First-principles data

When Na3GeSe3 (P21/c) is calculated with HSE, the calculated direct gap Eg^dir is 2.94 eV and the calculated fundamental gap including spin–orbit effects is 2.88 eV.
When C14H16CdN2O6S (C2/c) is calculated with HSE, the calculated direct gap Eg^dir is 3.51 eV and the calculated fundamental gap including spin–orbit effects is 3.51 eV.
We ran HSE on CuLaSeS (P21/c) and found that its calculated direct gap Eg^dir is 1.64 eV and its calculated fundamental gap including spin–orbit effects is 1.61 eV.
When Cs3Sc2USe6 (C2/m) is calculated with HSE, the calculated direct gap Eg^dir is 0.99 eV.
When SnNa2TeS4 (I-4) is calculated with HSE, the calculated direct gap Eg^dir is 2.66 eV, the calculated fundamental gap including spin–orbit effects is 2.60 eV and the calculated smallest same-k valence-to-conduction gap with SOC is 2.65 eV.
We ran HSE on FeAsO4 (Imma) and found that its calculated direct gap Eg^dir is 3.61 eV.
When CsNa2CrH6 (Pnnm) is calculated with r²SCAN, the calculated direct gap Eg^dir is 2.87 eV.
When Ac2CeNa3Se6 (C2/m) is calculated with HSE, the calculated direct gap Eg^dir is 3.19 eV.
We ran r²SCAN on MoPaErO6 (P42nm) (remark: 4f levels left out) and found that its calculated direct gap Eg^dir is 0.56 eV and its calculated fundamental gap including spin–orbit effects is 0.49 eV.
We ran HSE on C13H14Cl2N2O2RuS (P-1) and found that its calculated direct gap Eg^dir is 3.33 eV and its calculated fundamental gap including spin–orbit effects is 3.30 eV.
When Mn5SO12H8 (P-1) is calculated with HSE, the calculated direct gap Eg^dir is 3.71 eV.
When CmTaO4 (P2/c) is calculated with HSE, the calculated direct gap Eg^dir is 5.41 eV and the calculated fundamental gap including spin–orbit effects is 4.71 eV.
We ran HSE on PtBr (R-3m) and found that its calculated direct gap Eg^dir is 1.33 eV, its calculated fundamental gap including spin–orbit effects is 1.10 eV and its calculated smallest same-k valence-to-conduction gap with SOC is 1.30 eV.
When Hf(H2PO4)(PO4)·2H2O (P21) is calculated with HSE, the calculated direct gap Eg^dir is 7.31 eV, the calculated fundamental gap including spin–orbit effects is 7.23 eV and the calculated smallest same-k valence-to-conduction gap with SOC is 7.23 eV.
When RhTlCs2Br6 (Fm-3m) is calculated with HSE, the calculated direct gap Eg^dir is 2.08 eV, the calculated fundamental gap including spin–orbit effects is 1.87 eV and the calculated smallest same-k valence-to-conduction gap with SOC is 1.87 eV.
We ran HSE on TaLaN3 (Cm) and found that its calculated direct gap Eg^dir is 2.39 eV, its calculated fundamental gap including spin–orbit effects is 2.33 eV and its calculated smallest same-k valence-to-conduction gap with SOC is 2.38 eV.
We ran HSE on BaMnP2O7 (P21/c) and found that its calculated direct gap Eg^dir is 5.48 eV.
We ran HSE on Nb2O5 (P212121) and found that its calculated direct gap Eg^dir is 4.61 eV and its calculated fundamental gap including spin–orbit effects is 4.56 eV. In the lab, Nb2O5 (orthorhombic, Pbam) shows a band gap of 3.5 eV. In the lab, Nb2O5 (phase not stated) shows a band gap of 3.4 eV (n-type).
We ran HSE on Mn3NbP4O16 (P1) and found that its calculated direct gap Eg^dir is 1.76 eV.
We ran HSE on C15H16O2 (P21) and found that its calculated direct gap Eg^dir is 4.87 eV and its calculated fundamental gap including spin–orbit effects is 4.85 eV.
When PuAc2H8 (Immm) is calculated with r²SCAN, the calculated direct gap Eg^dir is 0.37 eV and the calculated fundamental gap including spin–orbit effects is 0.00 eV.
When Fe2EuCl8 (P2/c) is calculated with HSE, the calculated direct gap Eg^dir is 1.18 eV.
We ran HSE on Li4MgN3H3 (Imm2) and found that its calculated direct gap Eg^dir is 4.07 eV and its calculated fundamental gap including spin–orbit effects is 4.07 eV.
We ran HSE on AgIn5Se8 (C2) and found that its calculated direct gap Eg^dir is 1.07 eV and its calculated fundamental gap including spin–orbit effects is 1.04 eV. When AgIn5Se8 (P-42m) is measured, the band gap is 1.1 eV (polycrystal, UV-vis absorption edge).
We ran r²SCAN+U on CrAmTeO6 (P-31c) and found that its calculated direct gap Eg^dir is 0.65 eV and its calculated fundamental gap including spin–orbit effects is 0.50 eV.
We ran HSE on C4H6ClN3O5 (Pca21) and found that its calculated direct gap Eg^dir is 4.74 eV and its calculated fundamental gap including spin–orbit effects is 4.74 eV.
We ran r²SCAN+rVV10 on BaO (P63/m) and found that its calculated direct gap Eg^dir is 1.50 eV. Experiment gives BaO (NaCl type, Fm-3m) a smallest direct gap of 3.98 eV (single crystal, 2 K, direct gap at X point).
When LiB15 (Imma) is calculated with HSE, the calculated direct gap Eg^dir is 0.19 eV, the calculated fundamental gap including spin–orbit effects is 0.19 eV and the calculated smallest same-k valence-to-conduction gap with SOC is 0.19 eV.
We ran GW (G0W0 from r²SCAN) on W3MoSe8 (P-6m2) and found that its calculated direct gap Eg^dir is 1.71 eV, its quasiparticle weight at the valence band maximum is 0.76, its Z_CBM is 0.76, its calculated fundamental gap including spin–orbit effects is 1.32 eV and its calculated smallest same-k valence-to-conduction gap with SOC is 1.50 eV.
We ran HSE on PuNp4S10 (I4/m) and found that its calculated direct gap Eg^dir is 1.42 eV.
When Co2LiNaCl6 (C2/c) is calculated with r²SCAN+U+rVV10, the calculated direct gap Eg^dir is 3.36 eV.
When NpScNa2Te4 (P2/m) is calculated with HSE, the calculated direct gap Eg^dir is 1.45 eV.